First-principles data

compound  symmetry  system  method  remark  result  lab value
HgScAsI2  R3m  -  r²SCAN+rVV10  -  density ρ 6.25 g cm⁻³; cohesive energy per atom 2.93 eV per atom  -
Bi(TeO$_3$)F  P2$_1$, No. 4  -  G0W0 with spin-orbit coupling  -  computed band-gap energy 4.7 eV  -
Cs$_3$Ca$_2$H$_4$F$_3$  I4/mmm, No. 139  -  r²SCAN+rVV10  -  density ρ 3.71 g cm⁻³; decomposition energy ΔE$_d$ (compound minus competing phases) 19 meV atom⁻¹; cohesive energy per atom 3.40 eV per atom  -
LiHgB$_3$O$_6$  P2$_1$/c, No. 14  -  HSE06 hybrid DFT  -  formation energy -2.1 eV per atom  -
DyThSbO$_2$  P4/nmm, No. 129  -  r2SCAN meta-GGA  -  formation energy -3.0 eV per atom  -
gamma-gallium(II) selenide  R3m, No. 160  -  HSE06 hybrid DFT  -  computed band-gap energy 1.6 eV  band gap 2.0 eV
guyanaite (chromium oxide hydroxide)  Pmn2$_1$, No. 31  -  r²SCAN+rVV10  -  average volume per atom 8 Å3/atom  volume 7.82 Å³/atom (diffraction)
PbPt2O4  Pnma  -  r2SCAN meta-GGA  -  computed band-gap energy 0.7 eV  -
VMnGe  F$\bar{4}$3m, No. 216  -  r2SCAN meta-GGA  -  v$_F$ (rms) 4.32 10⁵ m/s; ω_p²(majority spin) − ω_p²(minority spin) -1.3 eV²  -
BaCN2  I4/mcm  -  HSE06 hybrid DFT  without LO-TO splitting  top zone-centre optical mode 2022 cm-1  highest zone-centre phonon 1960 cm⁻¹ (tetragonal, powder, FT-IR)
BiCdSe2Cl  C2/m  -  r²SCAN, of the electrons alone, at long wavelengths  -  linear birefringence 0.672; real part of the refractive index 2.902  -
KAu$_2$P  P4/nmm, No. 129  -  r2SCAN meta-GGA  -  ε$_{inf}$ 12.77  -
BiPSeS3  P-1  -  r²SCAN+D4  without LO-TO splitting  top zone-centre optical mode 539 cm-1  -
Sc$_4$GeSi$_3$  Pmm2, No. 25  -  DFT (PBEsol)  -  net magnetic moment μ 0.0 μB per atom  -
RbCu$_2$RhBr$_6$  P$\bar{3}$1m, No. 162  -  r²SCAN+rVV10  -  density ρ 4.35 g cm⁻³; decomposition energy ΔE$_d$ (compound minus competing phases) 95 meV atom⁻¹; cohesive energy per atom 3.06 eV per atom  -
Zr$_2$B  P$\bar{3}$m1, No. 164  wavelength: 633, thickness: 10  DFT (PBEsol)  -  CIELAB b* 2; chroma √(a*² + b*²) 3; solar-weighted absorptance of a planar surface 38 %; T$_{vis}$ (daylight, 10 nm thick film) 23 %; width of the photon-energy range with indefinite permittivity 0.00 eV; ΔR between polarizations at 633 nm 6 points  -